Lattice constant a: theory against experiment

K2NaMoF6 (Fm-3m)
- calculated, PBE: 8.642 Å
- experiment: 8.501 Å (cubic elpasolite)
- experiment: 8.5 Å (powder, X-ray diffraction)

tetragonal PbTiO3 (P4mm)
- calculated, PBEsol: 3.875 Å
- calculated, PBE0: 3.809 Å
- calculated, r²SCAN: 3.867 Å
- experiment: 3.9 Å (tetragonal perovskite, 298 K, X-ray powder diffraction)
- experiment: 3.9 Å (diffraction)

hafnon (HfSiO4)
- calculated, LDA: 6.524 Å
- calculated, PBE: 6.646 Å
- calculated, PBEsol: 6.561 Å
- experiment: 6.571 Å (zircon-type tetragonal, ceramic, 300 K, X-ray diffraction)
- experiment: 6.572 Å (hafnon (zircon type), synthetic)

cubic CoGe
- calculated, PBEsol: 4.568 Å
- calculated, LDA: 4.525 Å
- calculated, r²SCAN: 4.579 Å
- experiment: 4.639 Å (cubic B20 (FeSi type), 300 K, powder x-ray diffraction)
- experiment: 4.631 Å (cubic B20 (FeSi type), powder, earlier published value)
- experiment: 4.637 Å (cubic B20 (FeSi type), powder, earlier published value)
- experiment: 4.64 Å (295 K, powder X-ray diffraction)

K2NaAg3C6N6 (P-31m)
- calculated, r²SCAN: 6.88 Å
- calculated, PBEsol: 6.85 Å
- calculated, HSE06: 7.215 Å
- experiment: 7.051 Å (diffraction)

YOCl (P4/nmm)
- calculated, LDA: 3.828 Å
- experiment: 3.895 Å (powder X-ray diffraction)
- experiment: 3.903 Å (PbFCl type)

UNi4Zn (F-43m)
- calculated, PBEsol: 6.764 Å
- calculated, r²SCAN: 6.791 Å
- experiment: 6.813 Å (powder, X-ray diffraction)

lacunar spinel V4GeSe8
- calculated, PBEsol: 10.04 Å
- experiment: 10.139 Å (cubic)
- experiment: 10.159 Å (300 K, X-ray powder diffraction)